CuAl2-type CrSb2 [I4/mcm], spins alternating (100) planes by MS2 -> computed band gap 0.00 eV; vs observed: CrSb2 (marcasite, Pnnm): band gap 0.07 eV
Al3Ga2P3As2 [Cm, monoclinic] by SevenNet-0 (machine-learned potential) -> shear modulus (Hill average) 33.27 GPa, Young's modulus (Hill average) 87.47 GPa
GeSi2O6 [C2, monoclinic], +2% uniaxial deformation along [001], cell otherwise fixed by GGA-PBEsol -> electron effective mass 0.53 electron masses
MgTi11Si8 [P4/m], +1.6% biaxial strain in the (001) plane, other dimensions held by r²SCAN -> density of states within about 0.4 eV of the Fermi level 0.703 states/eV per atom
omega-titanium by r²SCAN (remark: without LO-TO splitting) -> highest zone-center phonon 235 cm⁻¹
ordered Mg0.25Zn0.75Se [Pmm2, orthorhombic] by MACE-MPA-0 (machine-learned potential) -> lowest optical phonon at the zone centre (negative if imaginary) 54.25 cm⁻¹
MgCu2VO4 [P-6m2] by r²SCAN (remark: doubtful) -> density of states within about 0.2 eV of the Fermi level 0.169 states/eV per atom
lead zirconium oxide (PbZrO3) [P4mm, tetragonal] by rev-vdW-DF2 -> electron effective mass 0.33 electron masses
VW3Se2Te6 [Pm, monoclinic] by DFT-LDA -> density of states within about 0.4 eV of the Fermi level 0.366 states/eV per atom
chromium(III) nitride (CrN) [I4/mmm, tetragonal] by GGA-PBE -> largest spin moment on one atom 2.062 μB; vs observed: CrN (phase not stated): ordered moment 2.36 μB (for Cr, 4.2 K, low-temperature distorted phase, neutron diffraction)
LuIn2Si [P4/mmm] by GGA-PBEsol -> density 8.558 g/cm³, mean distance to the nearest neighbour 2.984 Å, lattice constant a 4.220 Å, lattice constant c 4.714 Å, mean distance from the Si site to its 12 nearest neighbours 3.104 Å
tantalum monophosphide (TaP) [I41md, tetragonal], -3% strain applied along the [100] axis by PET-OMAD-S (machine-learned potential) -> volume 15.3 Å³ per atom
CdCaGeP2 [P63mc, hexagonal] by GGA-PBE -> bulk modulus 50 GPa
SnGe2O6 [C222, orthorhombic] by GGA-PBE -> volume 18.8 Å³ per atom
VLi2Te2 [P-4m2, tetragonal] by r²SCAN (remark: doubtful: it includes the strain energy of another functional's geometry) -> formation energy -0.77 eV per atom
pyrite-type osmium diselenide by BLYP (remark: doubtful) -> density of states within about 0.4 eV of the Fermi level 0.134 states/eV per atom
body-centered cubic vanadium metal by r²SCAN -> density of states within about 0.2 eV of the Fermi level 1.666 states/eV per atom, mean Fermi velocity 4.132 10⁵ m/s, Drude plasma energy (mean over directions) 8.211 eV, resistivity times mean free path, ρλ (mean over directions) 3.511 10⁻¹⁶ Ω m²; vs observed: plasma energy 4.9 eV (295 K, Drude fit)
ZnSn2CuO4 [P4mm, tetragonal] by rev-vdW-DF2 -> density 5.368 g/cm³, mean distance to the nearest neighbour 2.049 Å, lattice constant a 3.861 Å, lattice constant c 8.931 Å, mean distance from the Cu site to its 4 nearest neighbours 1.963 Å
Ga2NP [P3m1, trigonal] by GGA-PBEsol -> volume 15.5 Å³ per atom
AlGaB2N4 [P3m1, trigonal], at 4 GPa by r2SCAN+rVV10 -> density of states within about 0.2 eV of the Fermi level 0.336 states/eV per atom
palladium dibromide (PdBr2) [R-3m, rhombohedral] by DFT-LDA (remark: doubtful: the cell is unstable against strain in DFT) -> elastic constant C44 10.53 GPa, Poisson's ratio (Hill average) 0.388
AuTeI [P21/c] by rev-vdW-DF2 -> formation energy -0.27 eV per atom
PtTa4C4Sn [P3m1] by GGA-PBEsol -> lattice constant a 3.578 Å, lattice constant c 14.05 Å, density 11.57 g/cm³, mean distance to the nearest neighbour 2.137 Å, shortest distance from Pt to its first shell of neighbours 2.519 Å, longest distance from Pt to its first shell of neighbours 2.670 Å
CrTiC2 [R-3m, rhombohedral] by SevenNet-l3i5 (machine-learned potential) -> volume 9.2 Å³ per atom
RhAg2Cu2Al5 [Cm], +4.5% shear strain between [001] and [010] by GGA-PBE -> density of states within about 0.2 eV of the Fermi level 0.263 states/eV per atom, energy relative to the unstrained cell 4.686 meV/atom, shear stress 2.112 GPa
Al6WTi [P4/mmm, tetragonal] by PET-OMAD-S (machine-learned potential) -> volume 15.1 Å³ per atom
CdLi2GeO4 [C2/m, monoclinic] by PBE+D3(BJ) -> electron effective mass 0.35 electron masses
LiGaMo2O8 [P-1], -1.2% biaxial strain in the (010) plane by PET-MAD-S 1.6 (machine-learned potential) -> energy relative to the unstrained cell 1.182 meV/atom, mean in-plane stress, positive in tension -1.243 GPa
vanadium-gallium (V3Ga) [Cmmm, orthorhombic] by revPBE -> density of states within about 0.2 eV of the Fermi level 1.036 states/eV per atom, mean Fermi velocity 2.982 10⁵ m/s
Zr2SrBaO6 [Pmm2, orthorhombic], +1.5% strain applied along the [001] axis by GGA-PBEsol -> computed band gap 3.31 eV
yttrium orthotantalate (YTaO4) [P-4m2, tetragonal], at 8 GPa by GGA-PBE -> lattice constant a 3.547 Å, lattice constant c 5.314 Å, density 8.293 g/cm³, mean distance to the nearest neighbour 2.095 Å, shortest distance from Ta to its first shell of neighbours 2.021 Å, longest distance from Ta to its first shell of neighbours 2.021 Å; vs observed: YTaO4 (phase not stated) at ambient pressure: density 7.5 g/cm³ (Nb-activated phosphor)
ZnPb3S2Se2 [P3m1, trigonal] by RPBE -> computed smallest direct gap 1.578 eV